Compound; Symmetry; Case; Functional; Result; experiment
Ti₃RuZn₂; -; (101)-oriented slab, approximately 9 Å thick, {310} in cubic notation, with niobium replacing the outermost titanium; WC; "DOS within ~0.2 eV of E_F 0.763 states/eV per atom; electron spin polarization in an energy window around E_F -4.84 %; largest local spin magnetic moment μ_spin 0.812 μB"; -
V₈Pd; I4/mmm; -; GGA-PBEsol; DOS within ~0.4 eV of E_F 1.105 states/eV per atom; -
AgInSe₂O₈; C2/m; N_O (site 2 of 3), 1 out of 32; HSE; substitutional energy 4.67 eV; -
LiGaO₂; I4̄2d; -; MACE-MPA-0 (machine-learned potential); volume per atom 11.3 Å³ per atom; LiGaO2 (Pna21): volume = 10.75 Å³/atom (diffraction)